Calculated properties

According to MACE-MPA-0 (machine-learned potential), Sc$_2$FeRuIn$_2$ [Amm2, orthorhombic] (remark: without LO-TO splitting) has a highest optical phonon frequency at Γ of 238 1/cm. At the HSE12s level, Mn2AlGe [I4mm] (remark: without LO-TO splitting) shows a highest optical phonon frequency at Γ of 449 1/cm. At the PET-OMat-S (machine-learned potential) level, B$_4$P$_2$AsSb [P$\bar{4}$m2, tetragonal] (remark: without LO-TO splitting) shows a highest optical phonon frequency at Γ of 729 1/cm. At the r2SCAN level, Mg3SnS2Te2 [P3m1] (at 6 GPa) (remark: without LO-TO splitting) shows a highest optical phonon frequency at Γ of 402 1/cm. According to PBEsol, MgIrAgIn [F$\bar{4}$3m, cubic] (remark: without LO-TO splitting) has a highest optical phonon frequency at Γ of 257 1/cm. At the PBEsol level, FrPtF$_6$ [R$\bar{3}$m, rhombohedral] (+2% (0001) biaxial strain, out-of-plane dimension fixed) (remark: without LO-TO splitting) shows a highest optical phonon frequency at Γ of 623 1/cm. According to SevenNet-l3i5 (machine-learned potential), W$_2$RuIr [I4/mmm, tetragonal] (remark: without LO-TO splitting) has a highest optical phonon frequency at Γ of 162 1/cm. According to r2SCAN, YNiLiSi$_2$ [I$\bar{4}$m2, tetragonal] (remark: without LO-TO splitting) has a highest optical phonon frequency at Γ of 529 1/cm. At the PBEsol level, Sn$_4$ZnPbS$_2$Te$_4$ [Cm, monoclinic] (remark: without LO-TO splitting) shows a highest optical phonon frequency at Γ of 276 1/cm. At the PBEsol level, Na$_4$ZnAs$_2$ [R$\bar{3}$m, rhombohedral] (-2.4% (0001) biaxial strain, out-of-plane dimension fixed) (remark: without LO-TO splitting) shows a highest optical phonon frequency at Γ of 337 1/cm. At the r2SCAN level, K2BaSrI6 [R3] (-1.5% biaxial strain in the (0001) plane, other dimensions held) (remark: without LO-TO splitting) shows a highest optical phonon frequency at Γ of 124 1/cm. According to rVV10, Pb$_2$S$_3$ [R$\bar{3}$m, rhombohedral] (fixed Sn$_2$S$_3$ cell) (remark: without LO-TO splitting) has a highest optical phonon frequency at Γ of 239 1/cm. At the PBEsol level, InAl$_3$N$_2$As$_2$ [P3m1, trigonal] (remark: without LO-TO splitting) shows a highest optical phonon frequency at Γ of 670 1/cm. According to PBEsol, V$_3$N$_2$ [R$\bar{3}$c, rhombohedral] (remark: without LO-TO splitting) has a highest optical phonon frequency at Γ of 663 1/cm. According to LDA, LaFBr$_2$ [P6$_3$/mmc, hexagonal] (remark: without LO-TO splitting) has a highest optical phonon frequency at Γ of 329 1/cm. According to HSE06, Ag$_4$CuAu$_3$As$_4$ [I$\bar{4}$2m, tetragonal] (remark: without LO-TO splitting) has a highest optical phonon frequency at Γ of 192 1/cm. At the PBEsol level, In$_2$BN$_2$P [Imm2, orthorhombic] (remark: without LO-TO splitting) shows a highest optical phonon frequency at Γ of 888 1/cm. At the PBEsol level, Al$_3$PAsSb [P3m1, trigonal] (remark: without LO-TO splitting) shows a highest optical phonon frequency at Γ of 425 1/cm. At the SevenNet-l3i5 (machine-learned potential) level, BaCaAu2Ag2 [P-3m1] (remark: without LO-TO splitting) shows a highest optical phonon frequency at Γ of 151 1/cm. According to PBEsol, HfOsIrAl [F$\bar{4}$3m, cubic] (remark: without LO-TO splitting) has a highest optical phonon frequency at Γ of 283 1/cm. According to r2SCAN, Pd3Cu2Ge [Cmmm] (-3% uniaxial strain along [010], other dimensions held) (remark: without LO-TO splitting) has a highest optical phonon frequency at Γ of 235 1/cm. At the rVV10 level, SiO$_2$ [P$\bar{3}$m1, trigonal] (remark: without LO-TO splitting) shows a highest optical phonon frequency at Γ of 807 1/cm. As measured, SiO2 (rutile (stishovite), P42/mnm) has a highest zone-centre phonon of 967 cm⁻¹ (Raman scattering). At the HSE06+D3 level, BSeCl [Amm2, orthorhombic] (-1% uniaxial strain parallel to [010]) (remark: without LO-TO splitting) shows a highest optical phonon frequency at Γ of 1013 1/cm. At the Tersoff (force field) level, 15R-SiC (remark: without LO-TO splitting) shows a highest optical phonon frequency at Γ of 990 1/cm. As measured, SiC (R3m) has a highest zone-centre phonon of 965 cm⁻¹ (15R, Raman).